Calculated properties

We ran r²SCAN on Ge incorporated on the Ga sublattice (Ge(Ga)) (site 2 of 3) in Tb2CoGa8 in P4/mmm, No. 123 (dopant: Ge, 12.5%) (remark: not the ground state) and found that its mean density of states in a window of roughly ±0.4 eV centred on EF is 0.501 states/eV per atom, its degree of spin polarisation around EF is -31.58 %, its net μ_spin per cell is 11.81 μB and its highest spin moment of any atom is 6.023 μB.

We ran r²SCAN on Al incorporated on the Ga sublattice (Al(Ga)) (site 2 of 3) in Sr2Pt3AuGa4 in C222, No. 21 (site fraction 1/12) and found that its mean density of states in a window of roughly ±0.4 eV centred on EF is 0.470 states/eV per atom.

We ran BEEF-vdW on Ga incorporated on the vanadium sublattice (Ga(V)) in 1T-vanadium disulfide (site fraction 1/9) and found that its mean density of states in a window of roughly ±0.4 eV centred on EF is 0.619 states/eV per atom, its degree of spin polarisation around EF is 27.43 %, its net μ_spin per cell is 5.468 μB and its highest spin moment of any atom is 0.794 μB.

When Sr2Pd4AuGa3 in P-4m2, No. 115 is calculated with r²SCAN+SOC, the mean density of states in a window of roughly ±0.4 eV centred on EF is 0.439 states/eV per atom.

When a neutral Sb vacancy (V(Sb)) in CaCuSb in P63/mmc, No. 194 (supercell size: 24 atoms) is calculated with GGA-PBEsol (remark: doubtful: the average over energy may be far from the value at the Fermi level itself, and can even change the other way), the mean density of states in a window of roughly ±0.4 eV centred on EF is 0.201 states/eV per atom.

When La2Pt4AlGe3 in P-4m2 is calculated with GGA-PBEsol, the mean density of states in a window of roughly ±0.4 eV centred on EF is 0.569 states/eV per atom.

When La2AgAl7 in P-4m2, No. 115 is calculated with vdW-DF-cx, the mean density of states in a window of roughly ±0.4 eV centred on EF is 0.375 states/eV per atom.

We ran r²SCAN on Pb incorporated on the Fe sublattice (Pb(Fe)) in L12 Fe3Pt (site fraction 1/24) and found that its mean density of states in a window of roughly ±0.4 eV centred on EF is 0.678 states/eV per atom, its degree of spin polarisation around EF is -67.07 %, its net μ_spin per cell is 70.93 μB and its highest spin moment of any atom is 3.289 μB.

When Pt3PdNi4 in P4mm, No. 99 is calculated with LDA, the mean density of states in a window of roughly ±0.4 eV centred on EF is 1.532 states/eV per atom, the degree of spin polarisation around EF is -35.88 % and the highest spin moment of any atom is 0.754 μB.

We ran HSE on Ta incorporated on the Ca sublattice (Ta(Ca)) (next to 6 Ge) in CaInGe in P63/mmc, No. 194 (dopant: Ta, 6.25%) and found that its mean density of states in a window of roughly ±0.4 eV centred on EF is 0.249 states/eV per atom.

We ran HISS on Bi incorporated on the Mn sublattice (Bi(Mn)) (next to 6 Te and 1 Ti) in Mn2TiCrTe6 in R3, No. 146 (site fraction 1/8) and found that its mean density of states in a window of roughly ±0.4 eV centred on EF is 0.333 states/eV per atom, its degree of spin polarisation around EF is 10.44 %, its net μ_spin per cell is 6.103 μB and its highest spin moment of any atom is 4.625 μB.

When La incorporated on the Ba sublattice (La(Ba)) in Ba2Pd3Ga4Sn in C222, No. 21 (site fraction 1/6) is calculated with r²SCAN, the mean density of states in a window of roughly ±0.4 eV centred on EF is 0.515 states/eV per atom.

When a neutral Rh vacancy (V(Rh)) in Mg6RhPt in C2/m, No. 12 (supercell size: 32 atoms) is calculated with GGA-PBEsol, the mean density of states in a window of roughly ±0.4 eV centred on EF is 0.374 states/eV per atom.

We ran r²SCAN on P incorporated on the S sublattice (P(S)) in CsYbS2 in P63/mmc, No. 194 (site fraction 1/16) (remark: doubtful) and found that its mean density of states in a window of roughly ±0.4 eV centred on EF is 2.569 states/eV per atom.

We ran r²SCAN on a neutral O vacancy (V(O)) (site 4 of 4) in WTiIr2O8 in Cmm2, No. 35 (supercell size: 24 atoms) and found that its mean density of states in a window of roughly ±0.4 eV centred on EF is 0.061 states/eV per atom.

When Pt substituting for Pd in Ba8Pd3Cu in R-3m (1 in 6) is calculated with GGA-PBEsol, the mean density of states in a window of roughly ±0.4 eV centred on EF is 0.747 states/eV per atom.

When neutral Ba on the Ga site (Ba(Ga)) (11-fold site) in BaNi4Ga6 in P-6m2, No. 187 (supercell size: 33 atoms) is calculated with GGA-PBEsol, the mean density of states in a window of roughly ±0.4 eV centred on EF is 0.430 states/eV per atom.

We ran LDA on Co2NiAl5 in R-3m, No. 166 and found that its mean density of states in a window of roughly ±0.4 eV centred on EF is 0.880 states/eV per atom, its degree of spin polarisation around EF is -44.15 % and its highest spin moment of any atom is 1.202 μB.

When a neutral O interstitial in Sc3Cu2Zn in P-3m1 (36-atom cell) is calculated with HISS, the mean density of states in a window of roughly ±0.4 eV centred on EF is 0.472 states/eV per atom.

We ran GGA-PBEsol on diiron boride (Fe2B) in I4/mcm, No. 140 and found that its mean density of states in a window of roughly ±0.4 eV centred on EF is 0.874 states/eV per atom, its degree of spin polarisation around EF is -4.77 % and its highest spin moment of any atom is 1.694 μB. Experiment gives Fe2B (I4/mcm) an ordered moment of 1.9 μB (tetragonal CuAl2-type, for Fe).

When Ca3AuIn3Ge2 in P-62m, No. 189 is calculated with MS2, the mean density of states in a window of roughly ±0.4 eV centred on EF is 0.232 states/eV per atom.

When LaPtSi2 in Cmcm, No. 63 is calculated with r²SCAN, the mean density of states in a window of roughly ±0.4 eV centred on EF is 0.344 states/eV per atom.

We ran HSE on TaNi5 in F-43m, No. 216 and found that its mean density of states in a window of roughly ±0.4 eV centred on EF is 0.467 states/eV per atom.

We ran MS-PBEl on Au incorporated on the Co sublattice (Au(Co)) in LaCo in R-3m, No. 166 (site fraction 1/14) and found that its mean density of states in a window of roughly ±0.4 eV centred on EF is 1.327 states/eV per atom.